DFT results

With PBEsol, we obtain for CoFe$_2$Ni (P3m1, #156) an energy of formation of 0.1 eV/atom.
Calculations on rock-salt tin monoarsenide with LDA yield a volume of 23 Å³/atom.
With MACE-MPA-0 (machine-learned potential), we obtain for SnGeS2 (R-3m) a bulk modulus of 65 GPa.
Calculations on FeMnNi$_4$Pt$_2$ (P-4m2, #115) with PBE yield an energy of formation of -0.2 eV/atom.
Calculations on 6H-cadmium(II) iodide (P3m1, #156) with LDA yield a shear modulus (Hill average) of 11.19 GPa, a Young's modulus (Hill average) of 28.68 GPa and an energy relative to the R-3m structure of -0.21 meV/atom. When CdI2 (CdI2 type, P-3m1) is measured, the shear modulus is 8.51 GPa (298 K, Hill average from single-crystal constants, Brillouin scattering).
Calculations on orthorhombic barium titanium oxide (-1.5% biaxial strain in the (010) plane) with PBE yield a volume of 13 Å³/atom. As measured, unstrained BaTiO3 (Amm2) has a volume of 12.87 Å³/atom (diffraction).
Calculations on lanthanum orthoferrite (LaFeO$_3$) (Pm-3m, #221) with RPBE yield a net moment of 0.5 μB/atom. In experiments on LaFeO3 (orthorhombic perovskite, Pnma), the saturation moment per atom is 0.0088 μB (single crystal, in a saturating field, weak ferromagnetic moment of canted antiferromagnet, bulk).
Calculations on Co$_3$Ni$_2$Si$_{10}$ (C2/m, #12) (-4.5% biaxial strain in the (001) plane) with PBEsol yield a lattice constant a of 11.37 Å, a lattice constant b of 5.083 Å, a lattice constant c of 8.619 Å, a density of 5.299 g/cm³, a mean distance to the nearest neighbour of 2.247 Å and a shortest distance from Co to its first shell of neighbours of 2.236 Å.
With PBEsol, we obtain for FeGe$_2$Mn$_5$ (Amm2, #38) an energy of formation of -0.1 eV/atom.
Calculations on a 2D form of lead(II) selenide (PbSe) (-2% biaxial strain in its plane) with LAK yield a hole mass (harmonic mean over directions) of 0.126 m_e.
Calculations on Gd2Au2GaSb (P-6m2) with SevenNet-0 (machine-learned potential) yield a bulk modulus of 73 GPa.
Calculations on SnGe (P63mc) with PET-MAD-S 1.6 (machine-learned potential) yield a volume of 29 Å³/atom.
Calculations on WS3 (P6/mmm) (at 2 GPa) with GFN1-xTB (tight binding) yield a calculated band gap of 0.0 eV.
With MACE-MPA-0 (machine-learned potential), we obtain for MgGe2Br6 (P-3m1) (remark: doubtful: it includes the strain energy of another functional's geometry) an energy of formation of -1.0 eV/atom.
Calculations on CdPbTi$_2$ (Pmmm, #47) (+0.75% biaxial strain in the (001) plane) with PET-OMAD-S (machine-learned potential) yield an energy relative to the unstrained cell of 0.971 meV/atom and a mean in-plane stress, positive in tension of 1.058 GPa.
With PBEsol, we obtain for ZrTiO4 (I-4m2) a lattice constant a of 3.880 Å, a lattice constant c of 10.13 Å, a density of 4.421 g/cm³, a mean distance to the nearest neighbour of 1.976 Å, a shortest distance from Ti to its first shell of neighbours of 1.961 Å and a longest distance from Ti to its first shell of neighbours of 1.974 Å. Experimentally, ZrTiO4 (orthorhombic, Pbcn) has a density of 5.06 g/cm³.
With MACE-MPA-0+D3(BJ) (machine-learned potential), we obtain for LiCH3O3 (Pna21) (-1.5% biaxial strain in the (001) plane, other dimensions held) (remark: without LO-TO splitting) a top optical phonon of 3402 cm-1.
Calculations on GaLaSe$_3$ (Pm-3m, #221) with PET-OMAD-S (machine-learned potential) yield a bulk modulus of 68 GPa.
With PBE, we obtain for Al$_2$PtTi (Fm-3m, #225) (at 4.5 GPa) a density of states within about 0.2 eV of the Fermi level of 1.457 states/eV per atom, a mean Fermi velocity of 1.827 10⁵ m/s, a largest spin moment on one atom of 0.000 μB and a spin polarisation near the Fermi level of 70.50 %.
With LAK, we obtain for CuO$_5$Zn$_4$ (I-4m2, #119) a net moment of 0.1 μB/atom.
With PBEsol, we obtain for yavapaiite-type BaGeO$_8$P$_2$ (-2% uniaxial strain along [100]) a longest distance from P to its first shell of neighbours of 1.565 Å and a mean transverse strain of 0.274 %.
With PBE, we obtain for ilmenite magnesium metastannate a shear modulus (Hill average) of 73.26 GPa, a Young's modulus (Hill average) of 187.2 GPa, an elastic constant C11 of 271.0 GPa, an elastic constant C12 of 113.5 GPa and an elastic constant C13 of 72.95 GPa.
With PBE, we obtain for STeZn$_2$ (P3m1, #156) (at 1 GPa) a lowest optical phonon at the zone centre (negative if imaginary) of 46.60 cm⁻¹.
Calculations on C$_3$GeSi$_4$ (Pm, #6) (+2% biaxial strain in the (001) plane) with r2SCAN+D3(BJ)-ATM yield a density of states within about 0.2 eV of the Fermi level of 0.099 states/eV per atom.